rev-vdW-DF2 predicts that TaPtTe4 in P2/m has a lattice constant a of 6.022 Å, a lattice constant b of 3.880 Å, a lattice constant c of 6.979 Å, a density of 9.028 g/cm³, a mean distance to the nearest neighbour of 2.749 Å and a β of the conventional cell of 90.87 °.

PBEsol gives PuIn2 in Fd-3m a lattice constant a of 8.382 Å, a density of 10.69 g/cm³ and a mean distance to the nearest neighbour of 3.134 Å.

PBEsol gives Sc<sub>4</sub>SeTe<sub>2</sub> in R-3m a lattice constant a of 3.822 Å, a lattice constant c of 39.01 Å, a density of 5.187 g/cm³, a mean distance to the nearest neighbour of 2.810 Å, a shortest distance from Se to its first shell of neighbours of 2.679 Å and a longest distance from Se to its first shell of neighbours of 2.679 Å.

r2SCAN predicts that MoPt<sub>3</sub> in Pmmn has a lattice constant a of 4.568 Å, a lattice constant b of 5.481 Å, a lattice constant c of 4.855 Å, a density of 18.61 g/cm³, a mean distance to the nearest neighbour of 2.730 Å and a shortest distance from Pt to another atom of 2.728 Å.

PBEsol predicts that Cd<sub>4</sub>SSe<sub>3</sub> in P3m1 has a lattice constant a of 4.262 Å, a lattice constant c of 13.91 Å, a density of 5.452 g/cm³ and a mean distance to the nearest neighbour of 2.593 Å.

r2SCAN+rVV10 predicts that InAl<sub>3</sub>STe<sub>5</sub> in Cm has a lattice constant a of 20.73 Å, a lattice constant b of 4.162 Å, a lattice constant c of 7.103 Å, a density of 4.779 g/cm³, a mean distance to the nearest neighbour of 2.538 Å and a β of the conventional cell of 100.9 °.

Measurements on C6H8FNO2 (P41) find a = 6.596, c = 13.975 Å (150 K, diffraction). HSE06+D3 predicts that C<sub>6</sub>H<sub>8</sub>FNO<sub>2</sub> in P4<sub>1</sub> has a lattice constant a of 6.550 Å, a lattice constant c of 13.94 Å, a density of 1.612 g/cm³ and a mean distance to the nearest neighbour of 1.133 Å.

Experiment gives Cu3AsSe4 (I-42m) a = 5.57, c = 10.957 Å (298 K) and a density of 5.61 g/cm³. r2SCAN predicts that famatinite-type Cu<sub>3</sub>AsSe<sub>4</sub> has a lattice constant a of 5.567 Å, a lattice constant c of 11.06 Å, a density of 5.636 g/cm³, a mean distance to the nearest neighbour of 2.393 Å, a shortest distance from Cu to its first shell of neighbours of 2.381 Å and a longest distance from Cu to its first shell of neighbours of 2.406 Å.

r2SCAN gives MgCdPt<sub>4</sub>Ga<sub>2</sub> in Cmmm a lattice constant a of 5.768 Å, a lattice constant b of 7.391 Å, a lattice constant c of 5.793 Å, a density of 14.21 g/cm³ and a mean distance to the nearest neighbour of 2.747 Å.

Experiment gives GdPd2Al3 (P6/mmm) a = 5.392, c = 4.194 Å (diffraction). PBEsol gives GdPd<sub>2</sub>Al<sub>3</sub> in P6/mmm a lattice constant a of 5.357 Å, a lattice constant c of 4.190 Å, a density of 7.193 g/cm³ and a mean distance to the nearest neighbour of 2.685 Å.

r2SCAN predicts that Mg<sub>2</sub>ZnAs<sub>2</sub> in Ibam has a lattice constant a of 6.478 Å, a lattice constant b of 10.99 Å, a lattice constant c of 5.531 Å, a density of 4.451 g/cm³, a mean distance to the nearest neighbour of 2.589 Å and a shortest distance from As to its first shell of neighbours of 2.534 Å.

PBEsol gives Mn<sub>3</sub>Ir<sub>4</sub>Ga in Pmmm (remark: doubtful) a lattice constant a of 3.564 Å, a lattice constant b of 3.849 Å, a lattice constant c of 7.700 Å, a density of 15.77 g/cm³, a mean distance to the nearest neighbour of 2.590 Å and a shortest distance from Ga to its first shell of neighbours of 2.623 Å.

rVV10 gives AuGaBrI<sub>3</sub> in P1 a lattice constant a of 5.860 Å, a lattice constant b of 6.388 Å, a lattice constant c of 7.195 Å, a density of 5.492 g/cm³ and a mean distance to the nearest neighbour of 2.563 Å.

r2SCAN gives HgMg<sub>2</sub>Zn<sub>2</sub>SeTe<sub>4</sub> in Cm ((010) in-plane biaxial strain of +2%) a lattice constant a of 36.84 Å, a lattice constant b of 4.349 Å, a lattice constant c of 7.838 Å, a density of 5.138 g/cm³, a mean distance to the nearest neighbour of 2.677 Å and a shortest distance from Mg to its first shell of neighbours of 2.585 Å.

r2SCAN gives W<sub>2</sub>Ru<sub>3</sub>Ni in Cm a lattice constant a of 8.960 Å, a lattice constant b of 2.722 Å, a lattice constant c of 7.557 Å, a density of 14.47 g/cm³, a mean distance to the nearest neighbour of 2.624 Å and a β of the conventional cell of 114.7 °.

rev-vdW-DF2 gives AlTeF in P-1 a lattice constant a of 4.044 Å, a lattice constant b of 5.537 Å, a lattice constant c of 6.564 Å, a density of 4.215 g/cm³ and a mean distance to the nearest neighbour of 2.105 Å.